Computed values

SrCuLaSe3 (P21/m) by PET-OMAD-S+D3(BJ) (machine-learned potential) => cell volume per atom 25 Å3/atom
rhombohedral TlPbTeCl (R3m) by HSE06 hybrid DFT => theoretical electronic band gap 1.4 eV
monoclinic YIn4GaN6 (C2/m), lattice parameters set to ScIn4GaN6 values by HSE06 hybrid DFT => theoretical electronic band gap 1.5 eV
orthorhombic Ba6ZrSe5S3 (Fmm2) by DFT (PBEsol) => theoretical electronic band gap 1.9 eV
tetragonal Cu2InGaTe4 (I-4), +2.25% (110) biaxial strain by MACE-MPA-0 (machine-learned potential) => lowest ω_opt(Γ) (< 0 if imaginary) 55.52 1/cm
orthorhombic CsNa2H3 (Immm) by DFT (PBEsol) => theoretical electronic band gap 2.7 eV
tetragonal MgZr3 (I4/mmm), -0.75% (001) biaxial strain by r2SCAN meta-GGA => lowest ω_opt(Γ) (< 0 if imaginary) 101.9 1/cm
monoclinic Mg2Cd4TeSSe4 (C2/m), (001) in-plane biaxial strain of -2.25%, no out-of-plane cell relaxation by r2SCAN meta-GGA => total energy per atom referenced to zero strain 11.59 meV per atom, average in-plane stress (σxx + σyy)/2 (tensile > 0) -3.851 GPa
MgZn2Te3 (P-4m2) by DFT-LDA (remark: doubtful: it includes the strain energy of another functional's geometry) => heat of formation -0.5 eV per atom
monoclinic KZnSO4F (C2/c) by DFT (PBEsol) (remark: doubtful) => hole conductivity effective mass (directional harmonic mean) 3.254 mₑ
orthorhombic TiFeB2 (Amm2) by PBEsol+SOC => net magnetization 0.4 μ_B/atom
monoclinic KTlCu4Nb2S8 (Pm), -2% (100) biaxial strain by DFT (PBEsol) => theoretical direct band gap 1.492 eV
trigonal CsLiPtF6 (P312) by SevenNet-0 (machine-learned potential) => lowest ω_opt(Γ) (< 0 if imaginary) 50.38 1/cm
monoclinic Ga2AlP2As (Cm), +0.8% [100] uniaxial strain by DFT (PBEsol) (remark: doubtful) => average ε∞ 10.57, zero-frequency electronic refractive index (directional average) 3.251
MgPbHg2S4 (Cm) by DFT-LDA => theoretical electronic band gap 0.3 eV
tetragonal Ga3B4P7 (I-4m2), under an applied pressure of 1.5 GPa by HSE06 hybrid DFT => cell parameter a 3.424 angstrom, lattice constant c 35.41 angstrom, mass density 3.754 g/cc, avg. NN distance rNN 2.079 angstrom, distance from phosphorus to the closest atom in its first coordination shell 2.022 angstrom, d_max from P to its first coordination shell 2.282 angstrom
triclinic CdGaAlSSe3 (P1), +1% (001) biaxial strain by r2SCAN meta-GGA => lowest ω_opt(Γ) (< 0 if imaginary) 66.05 1/cm
RaSrBr4 (R-3m), +2% biaxial strain in the (0001) plane by PET-MAD-S 1.6+D3(BJ) (machine-learned potential) => total energy per atom referenced to zero strain 2.329 meV per atom, average in-plane stress (σxx + σyy)/2 (tensile > 0) 0.521 GPa
orthorhombic Sb2Se3 (Pnma), -3% biaxial strain in the (010) plane, other dimensions held by SevenNet-0+D3(BJ) (machine-learned potential) (remark: without LO-TO splitting) => ω_max(Γ) 198 1/cm [measured: Sb2Se3 (Pnma): highest zone-centre phonon = 213 cm⁻¹ (at 300 K, by Raman spectroscopy, on a single crystal)]
orthorhombic CaCdCu4O6 (Pmm2) by DFT-LDA => electronic DOS in a window of about ±0.4 eV centered on the Fermi energy 0.286 states/eV per atom
VTaP2 (Pmc21) by DFT (PBEsol) (remark: doubtful) => EPC constant λ 0.247, mean free path of electrons at 300 K 6.052 nm
SrMgTi2N4 (P4mm) by r2SCAN meta-GGA => heat of formation -1.4 eV per atom
monoclinic InAl6Sb3As4 (C2/m), under an applied pressure of 8 GPa by r2SCAN meta-GGA => cell volume per atom 19 Å3/atom
tetragonal ZrNbRe2 (P4/mmm), +1.12% shear, axes [100] and [001] by optB88-vdW => electronic DOS in a window of about ±0.2 eV centered on the Fermi energy 0.619 states/eV per atom, average electron speed at the Fermi level 5.282 10⁵ m/s
monoclinic ScInZn2Rh2O8 (C2/m) by r2SCAN+rVV10 => electron effective mass 0.54 mₑ
Al5P4As (R3m) by B1WC => theoretical electronic band gap 2.1 eV
monoclinic Zn2Sn2GeO8 (C2) by MACE-MPA-0+D3(BJ) (machine-learned potential) (remark: doubtful: the cell and its end members may not have kept one structure) => energy of mixing ΔE_mix (reference states: Zn2Ge3O8 and Zn2Sn3O8, both in space group C2/m) 14.74 meV per atom
MgZrN2 (R-3m), at 15 GPa by r2SCAN meta-GGA => theoretical electronic band gap 1.3 eV
tetragonal LaYV2O8 (I-4) by DFT-LDA => electron effective mass 1.82 mₑ
orthorhombic Hf2SnSiO8 (Cmm2) by r2SCAN meta-GGA => heat of formation -3.0 eV per atom
L12 FePt3 (Pm-3m) by MACE-MPA-0 (machine-learned potential) (remark: not the ground state) => cell volume per atom 15 Å3/atom [measured: volume = 14.42 Å³/atom (diffraction)]
Mg4SSeTe2 (R3m) by PET-OMat-S (machine-learned potential) => bulk modulus 39 GPa